First-principles data

Calculations on Mg2FeTaO6 [#146] with r²SCAN+U yield a computed bandgap of 2.96 eV.
Calculations on scheelite-type RbReO4 with hybrid DFT (HSE06) yield a computed bandgap of 5.64 eV.
With hybrid DFT (HSE06), we obtain for FeTe3I2 [#63] a computed bandgap of 0.74 eV.
With DFT (r2SCAN), we obtain for Ti6AlGeH2 [#225] a computed bandgap of 0.00 eV.
Calculations on A15 Nb3Ge with DFT (PBE) yield a computed bandgap of 0.00 eV. Experiment gives it a band gap of 0 eV (a metal, no gap).
With hybrid DFT (HSE06), we obtain for Cu2GeTe3 [#9] a computed bandgap of 0.20 eV.
With DFT (r2SCAN), we obtain for CsGaH2 [#63] a computed bandgap of 1.17 eV.
Calculations on RbTlSr2F6 [#225] with r²SCAN0 yield a computed bandgap of 7.77 eV.
Calculations on Li2CuVS4 [#111] with hybrid DFT (HSE06) yield a computed bandgap of 2.20 eV.
With hybrid DFT (HSE06), we obtain for CsLuO2 [#194] a computed bandgap of 4.02 eV.
With r²SCAN+U, we obtain for NdVO3 [Pnma] (remark: 4f levels left out) a computed bandgap of 1.38 eV.
Calculations on cotunnite-type PbBr2 [#62] with optB86b-vdW yield a computed bandgap of 3.05 eV. When it is measured, the optical gap is 3.93 eV (8 K, two-photon excitation spectroscopy).
Calculations on La3Au3Bi4 [#220] with hybrid DFT (HSE06) yield a computed bandgap of 0.76 eV.
With DFT (PBE), we obtain for LaCu2 [#191] a computed bandgap of 0.00 eV.
With DFT (r2SCAN), we obtain for EuLu2ZnAl2 [#139] a computed bandgap of 0.00 eV.
Calculations on CuVO3 [#161] with hybrid DFT (HSE06) yield a computed bandgap of 1.37 eV.
With hybrid DFT (HSE06), we obtain for Cs2BiCl5 [#63] a computed bandgap of 3.97 eV.
With DFT (PBE), we obtain for Ba3SnO [#74] a computed bandgap of 0.00 eV.
Calculations on AuSBr [P21/c] with r²SCAN+D4 yield a computed bandgap of 1.00 eV.
With hybrid DFT (HSE06), we obtain for BaV2F6 [#193] a computed bandgap of 3.39 eV.
Calculations on KLiBeF4 [#173] with r²SCAN+rVV10 yield a computed bandgap of 7.71 eV.
Calculations on inverse perovskite LiSrH3 with GW (G0W0 from r²SCAN) yield a computed bandgap of 3.94 eV.
With DFT (PBE), we obtain for LiCaP [#189] a computed bandgap of 1.40 eV.
With DFT (r2SCAN), we obtain for OsCl5 [#12] a computed bandgap of 1.00 eV.
Calculations on Cs2Re2Se5 [#167] with hybrid DFT (HSE06) yield a computed bandgap of 1.71 eV.
Calculations on Na2CO3 [#12] with DFT (r2SCAN) yield a computed bandgap of 4.84 eV.
Calculations on Ba2HgGe [#225] with hybrid DFT (HSE06) yield a computed bandgap of 0.00 eV.
With hybrid DFT (HSE06), we obtain for PtBr4 [#88] a computed bandgap of 2.11 eV.
Calculations on Cs2FeVO5 [Imma] with DFT (r2SCAN) yield a computed bandgap of 2.71 eV.
With hybrid DFT (HSE06), we obtain for Cs2TiI6 [#164] a computed bandgap of 1.75 eV. Experiment gives Cs2TiI6 (Fm-3m) a band gap of 1.02 eV.
With DFT (r2SCAN), we obtain for Li2SiF6 [#18] a computed bandgap of 9.58 eV.
With HSEsol, we obtain for K2PbCl6 [#14] a computed bandgap of 3.03 eV.